DFT results

According to vdW-DF3-opt1, a sheet of Ge2PtSe2Te2 has a VBM depth below vacuum of 5.6 eV.
At the r²SCAN level, the (110) surface of Ag2V3 in I4/mmm (d_slab = 4.2 Å) shows an electronic DOS in a window of about ±0.2 eV centered on the Fermi energy of 1.010 states/eV per atom.
In the lab, MgMoO4 (C2/m) shows an optical gap of 4.97 eV (the energy at which the edge's Urbach tails converge, from 100 to 500 K, by optical absorption, on a single crystal). According to HSE06, the (110) surface of wolframite-type MgMoO4 in P2/c (7.2 Å film) has a computed Eg of 4.5 eV.
At the HSE06 level, NiPtRh6 in Cmmm shows a computed Eg of 0.0 eV.
According to PBEsol, BaHfWN4 in P21/m has a CBM effective mass of 0.92 m_e.
According to PBEsol+DMFT, cubic perovskite BaMoO3 has a largest long-lived d-shell local moment in the paramagnetic state of 0.477 μ_B and a max. instantaneous d moment of 1.791 μ_B.
At the r²SCAN+D4 level, the (10-10) surface of Cd2HgO3 in R-3m (d_slab = 4.9 Å) shows an electronic DOS in a window of about ±0.2 eV centered on the Fermi energy of 0.213 states/eV per atom.
At the WC level, AgNi8PdSr2 in P-6m2 shows an electronic DOS in a window of about ±0.4 eV centered on the Fermi energy of 1.200 states/eV per atom, a spin polarization near EF of -48.46 % and a maximum spin magnetic moment on a single atom of 0.562 μ_B.